Calculated properties

Compound, Space group, System, Theory, Remark, Highest-frequency Γ mode without LO–TO splitting [cm-1], experiment
Ag2GeMoN4, "I-4, No. 82", at the lattice parameters of Na2GeMoN4, hybrid DFT (HSE06), without LO-TO splitting, 970, -
CdTe, -, sheared by +3.38% between the [001] and [110] axes, DFT (r2SCAN), without LO-TO splitting, 137, unstrained CdTe (F-43m): highest zone-centre phonon = 141 cm⁻¹ (Raman scattering)
LaYO3, P3m1, -1.5% biaxial strain in the (0001) plane, DFT (PBEsol), without LO-TO splitting, 491, -
Hf3TiN, Pm-3m, -, SevenNet-0 (machine-learned potential), without LO-TO splitting, 439, -
CdPbSn2Te4, "P2/m, No. 10", at the lattice parameters of MgPbSn2Te4, DFT (r2SCAN), without LO-TO splitting, 118, -
WMo3SSe7, "P3m1, No. 156", P = 6 GPa, PET-OMAD-S+D3(BJ) (machine-learned potential), without LO-TO splitting, 447, -
RbLiWO4, "I-4, No. 82", -, DFT (LDA), without LO-TO splitting, 963, -
AlGaTe3, "Cc, No. 9", under biaxial strain of -2% in the (100) plane, hybrid DFT (HSE06), without LO-TO splitting, 348, -
Ca2CuO3, "Immm, No. 71", "(100) biaxial strain, ε∥ = +2%, ε⊥ = 0", DFT (PBEsol), without LO-TO splitting, 584, "unstrained Ca2CuO3 (Immm): highest zone-centre phonon = 670 cm⁻¹ (powder, FTIR transmission)"
SnGeSe4, C2/m, "+1.5% biaxial strain in the (100) plane, other dimensions held", rVV10, without LO-TO splitting, 224, -
Mg2ZnO3, "C2/c, No. 15", -, DFT (r2SCAN), without LO-TO splitting, 566, -
PbSe2, "Pa-3, No. 205", "(111) biaxial strain, ε∥ = +2.4%, ε⊥ = 0", SevenNet-0 (machine-learned potential), without LO-TO splitting, 229, -
Ag2Cu3Al2, C2/m, -, hybrid DFT (HSE06), without LO-TO splitting, 258, -
GaAlN2, "R-3m, No. 166", P = 9 GPa, DFT (r2SCAN), without LO-TO splitting, 815, -
LuAl2Ga2N5, R3m, -, DFT (PBEsol), without LO-TO splitting, 767, -
Cd3HgZn2Te6, "Cm, No. 8", under biaxial strain of +2% in the (100) plane, hybrid DFT (HSE06), without LO-TO splitting, 170, -